Computed values

With r²SCAN, we obtain for O4 Ti1 V1 [Pca2_1] a volume of 9.0 Å³/atom.
With GGA-PBE, we obtain for Mn2 N1 Zn2 [I4/mmm] a volume of 12.0 Å³/atom.
With r2SCAN+rVV10, we obtain for antiperovskite Ca3PbO a volume of 22.4 Å³/atom. Experimentally, it has a volume of 22.77 Å³/atom (diffraction).
Calculations on Fe2Mo3N6 [Cm] with r²SCAN yield a volume of 10.3 Å³/atom.
Calculations on Ga1 Se4 Ta4 Te4 [F-43m] with GGA-PBE yield a volume of 24.5 Å³/atom. As measured, it has a volume of 24.51 Å³/atom (295 K, diffraction).
Calculations on Mn7CoGa2 [Pmn21] with r²SCAN yield a volume of 14.0 Å³/atom.
With r2SCAN+rVV10, we obtain for Cr2 Ni3 S6 [R-3] a volume of 15.2 Å³/atom.
With r2SCAN+rVV10, we obtain for KCuS [Pnma] a volume of 26.8 Å³/atom.